formula  symmetry  case  theory  volume [Å³/atom]  measured
monoclinic Al2GaInN4  No. 12  -  AM05  10  -
orthorhombic AuLa2  No. 71  -  PBEsol  31  -
zinc-blende SnGe  -  under biaxial strain of -2.25% in the (110) plane  mBEEF  28  -
rhombohedral titanium phosphide  No. 160  -  HSE06  15  -
Al4P3N  R3m  -  r²SCAN  18  -
orthorhombic AlCu4Ti  No. 65  -  EAM (force field)  14  -
Mg2Zn2SSe3  P3m1  -  r²SCAN  24  -
tetragonal MgLi2GeSe4  No. 82  -  B3PW91  25  -
Hf8Co2MgAg  I4/mmm  -  PET-OMat-S (machine-learned potential)  20  -
monoclinic Ga3Zn3SbAs2S3  No. 8  -  r2SCAN+D3(BJ)-ATM  22  -
tetragonal Li4K4SeSTe2  No. 107  -  r²SCAN  27  -
trigonal Ge2Sn4Se5Te  No. 156  -  N12  27  -
monoclinic Fe5Hf  No. 10  -  HSE06  14  -
cubic Mg3SiO  No. 221  -  PBEsol  15  -
tetragonal BiInScO2  No. 107  -  HSE06  18  -
ZnCu2SiS4  Pmn21  -  PBEsol  18  volume = 18.26 Å³/atom (296 K, diffraction)